First-principles data

monoclinic Ag1 Cu1 O2 [C2/m, No. 12] by MACE-MPA-0 (machine-learned potential) (remark: doubtful: it relaxed to a cell whose proportions differ from the given one's by over 8%) → structural energy difference relative to the Pmmm form 16.12 meV per atom
La3AlC [Pm-3m] by mBEEF → electronic density of states near the Fermi level (within about 0.4 eV) 0.675 states/eV per atom
trigonal Fe1 Pd1 Re1 [P3m1, No. 156], on the lattice of ReFeNi by PBEsol+DMFT → maximum dynamically screened moment of a d shell in the paramagnetic state 0.574 μB, instantaneous d-shell moment (maximum over sites) 1.928 μB, mass enhancement m*/m 1.512
tetragonal B2 Ir2 La1 N1 [I4/mmm, No. 139], +0.8% uniaxial strain along [001] by SCAN+rVV10 → V/N 13 A^3/atom
orthorhombic ordered Hf0.5Ti1.5N [Imma, No. 74] by r²SCAN+SOC → V/N 13 A^3/atom
RbCrS2 [R3m] by HSE → maximum local spin moment 3.053 μB
tetragonal Cl5 Cs2 O1 W1 [I4mm, No. 107] by HSEsol → V/N 29 A^3/atom
trigonal Ca2 Sn1 Te3 [P-3m1, No. 164] by GGA-PBEsol → hole conductivity effective mass (directional harmonic mean) 0.306 m_e, Hill-averaged shear modulus GH 24.95 GPa, E_Hill 62.52 GPa, elastic constant C11 72.10 GPa, elastic constant C12 20.92 GPa
orthorhombic ordered Ba0.5Sr0.5AgP0.5As0.5 [Imm2, No. 44] by LDA (remark: doubtful: it includes the strain energy of another functional's geometry) → formation enthalpy -0.8 eV per atom
tetragonal SrTiO3 [I4/mcm, No. 140] by GGA-PBEsol (remark: without LO-TO splitting) → ω_max(Γ) 820 cm-1 [measured: SrTiO3 (cubic perovskite, Pm-3m): highest zone-centre phonon 546.1 cm⁻¹ (single crystal, 300 K, FTIR reflectivity)]
rhombohedral Hg2 Sn1 Te5 Zn2 [R3m, No. 160] by r²SCAN → formation enthalpy -0.3 eV per atom
rhombohedral Au3 Se1 Ta1 Te3 [R3m, No. 160] by MACE-MPA-0 (machine-learned potential) → V/N 30 A^3/atom